- InNiSc (Pmma): r2SCAN bulk modulus 100 GPa
- ZrUC2 (R-3m): r2SCAN+rVV10 bulk modulus 158 GPa
- Y3AsTe2 (C2/m): r2SCAN+rVV10 bulk modulus 71 GPa
- rubidium hexafluoromanganate(IV) (P63mc): r2SCAN+U bulk modulus 26 GPa
- SnPd6Sc (P4/mmm): r2SCAN bulk modulus 164 GPa
- Y3N2 (R-3m): r2SCAN+rVV10 bulk modulus 102 GPa
- ZnMg7Sb8F40 (P1): r2SCAN bulk modulus 48 GPa
- TlZr3C2 (P63/mmc): r2SCAN bulk modulus 145 GPa
- Sc3GaO6 (Ia-3): r2SCAN bulk modulus 186 GPa
- In2CuPSe2 (I-4m2): r2SCAN+rVV10 bulk modulus 67 GPa
- AlMoB MAB phase (Cmcm): r2SCAN+rVV10 bulk modulus 228 GPa [measured: bulk modulus 232.9 GPa (layered orthorhombic AlMoB, ceramic, 300 K, resonant ultrasound spectroscopy)]
- Ho3Te2Se2 (C2/m): r2SCAN+rVV10 bulk modulus 54 GPa
- Au4Pd4Li (I4/mmm): r2SCAN bulk modulus 149 GPa
- ScAsO3 (R3m): r2SCAN bulk modulus 93 GPa
- Al9As8N (P1): r2SCAN bulk modulus 82 GPa
- bismuth scandate (C2/c): r2SCAN bulk modulus 98 GPa
- SnMn6CrN2 (P4/mmm): r2SCAN bulk modulus 105 GPa
- ZnBa3Ge2 (P21/c): r2SCAN+rVV10 bulk modulus 26 GPa
- LiCo2Ni5 (Fmm2): r2SCAN bulk modulus 182 GPa
- Hf2Al4C5 (P63mc): r2SCAN bulk modulus 199 GPa
- Ge2Te3 (P-1): r2SCAN bulk modulus 9 GPa
- Nb2LaO6 (C2/m): r2SCAN bulk modulus 134 GPa
- SnZn2GeN4 (Pc): r2SCAN bulk modulus 167 GPa
- Ti6Fe7Al16 (Fm-3m): r2SCAN bulk modulus 122 GPa